HSE06+D3 run on Bi2O(SeO3)(SeO4) [P-1] finished: cell volume per atom = 14.4 A^3/atom
DFT (LDA) run on hexagonal Zr5ZnGe3 [P6_3/mcm, #193] finished: shear modulus of elasticity = 80 GPa, Young modulus = 202 GPa
DFT-r2SCAN run on (103)-oriented orthorhombic LaNiRu surface [Imma, #74] finished: specific surface energy = 1.36 J/m²
r²SCAN+rVV10 run on orthorhombic Tl2HfO3 [Pnma, #62] finished: bulk modulus B = 27 GPa
DFT-r2SCAN run on Sc4Mo12N21 [P-62m] finished: bulk modulus B = 293 GPa
revTPSS run on tetragonal Cr2Si [I4/mmm, #139] finished: E_f = -0.30 eV/atom
DFT-r2SCAN run on trigonal Hf9Al8B12 [P-3m1, #164] finished: cell volume per atom = 12.9 A^3/atom
DFT-HSE06 run on triclinic Ba16Hf8S35 [P1, #1] finished: calculated band gap E_g = 0.65 eV
DFT-r2SCAN run on (110)-oriented tetragonal Ta6Ni16Ga4Ge3 surface [I4/mmm, #139], no spin finished: electron work function = 4.68 eV
DFT-PBEsol run on monoclinic Zr8AgAl2Pb4N4 [Pm, #6] finished: cell volume per atom = 18.8 A^3/atom
RPA, on RPBE's structures run on Ru2GaGe [P4/mmm], (111) surface, sites: 2 finished: E_ads^RPA(CO) = -1.62 eV
r²SCAN+rVV10 run on Mg2CdO3 [P-3m1] finished: crystal density = 5.55 g/cc, decomposition energy ΔE_d (compound minus competing phases) = 55 meV per atom, cohesive energy (E_coh) = 4.65 eV/atom
DFT-r2SCAN run on (01-18)-oriented rhombohedral Ca16Bi12Sc15NbS20 surface [R3m, #160] (remark: on the Ca6Bi4Sc5S10 side of (01−18), next to Nb) finished: r2SCAN H2(g) dissociative chemisorption barrier = 0.05 eV, kinetic barrier to dissociation of surface-bound H2 with the r2SCAN meta-GGA = 0.38 eV, r²SCAN transition state energy for dissociative chemisorption of H2 = 0.05 eV
DFT-r2SCAN run on orthorhombic SiC2 [Pna2_1, #33] finished: total magnetic moment per atom = 0.00 μB per atom
DFT-r2SCAN run on trigonal VRu3 [P-3m1, #164] finished: E_f = -0.04 eV/atom
r²SCAN+rVV10 run on monoclinic Nd2As3Se2 [C2/m, #12] finished: cell volume per atom = 24.1 A^3/atom
the study of a defect (r²SCAN, along one configuration coordinate) run on orthorhombic Li3CuS2 [Ibam, #72], nickel substituting for copper (Ni_Cu) finished: Huang-Rhys factor of the defect = 11.9, width of the acceptor-related luminescence band at room temperature = 0.38 eV
r²SCAN+U run on MgNiO2 [R-3m] (remark: the magnetic order is undecided) finished: total magnetic moment per atom = 0.50 μB per atom
r²SCAN+rVV10 run on tetragonal CuAlS2 [P-4m2, #115] finished: bulk modulus B = 93 GPa [experiment: CuAlS2 (I-42d): bulk modulus = 99 GPa (300 K, X-ray diffraction under pressure)]
DFT-r2SCAN run on trigonal Sc7As3S6 [P-31m, #162] finished: shear modulus of elasticity = 47 GPa, Young modulus = 115 GPa
G0W0 with spin-orbit coupling run on orthorhombic AlPoI [Pnma, #62] finished: calculated band gap E_g = 2.74 eV
DFT-r2SCAN run on (001)-oriented tetragonal HfPt5Be surface [P4/mmm, #123] finished: specific surface energy = 1.81 J/m²
DFT-r2SCAN run on (13-1)-oriented monoclinic Co3NiPt5 surface [C2, #5] finished: specific surface energy = 1.74 J/m²
the study of a defect (r²SCAN, along one configuration coordinate) run on orthorhombic Li2CuI3 [Cmc2_1, #36], tellurium substituting for iodine (Te_I) finished: width of the acceptor-related luminescence band at room temperature = 0.30 eV, Huang-Rhys factor of the defect = 8.4
DFT-HSE06 run on tetragonal Cu4Ga3AlTe8 [P-4, #81] finished: calculated band gap E_g = 1.11 eV [experiment: CuAl0.25Ga0.75Te2 (alloy, I-42d): band gap = 1.34 eV (nanostructure)]
DFT-HSE06 run on FeAlCr2O6 [R3] finished: maximum magnetic moment on an individual atom = 3.95 μ_B, saturation magnetization = 0.00 T, energy by which FM order is favored over the best competing order = -93 meV per magnetic atom
DFT-r2SCAN run on tetragonal MgGa2SiP4 [I-4, #82] finished: crystal density = 3.18 g/cc, decomposition energy ΔE_d (compound minus competing phases) = 43 meV per atom, cohesive energy (E_coh) = 3.68 eV/atom
r²SCAN+U run on spinel Fe2GeO4 finished: cell volume per atom = 10.7 A^3/atom [experiment: volume = 10.63 Å³/atom (diffraction)]
r²SCAN+U+rVV10 run on orthorhombic CoHPO3·H2O [Pmn2_1, #31] finished: maximum magnetic moment on an individual atom = 2.62 μ_B, saturation magnetization = 0.00 T, energy by which FM order is favored over the best competing order = -4 meV per magnetic atom
DFT-r2SCAN run on tetragonal PtCdZn2 [I4/mmm, #139] finished: bulk modulus B = 133 GPa
r²SCAN+rVV10 run on cubic Na3BiTe3 [P2_13, #198] finished: calculated band gap E_g = 1.55 eV
r²SCAN+U run on monoclinic NiMnAl4O9 [Cc, #9] finished: cell volume per atom = 8.8 A^3/atom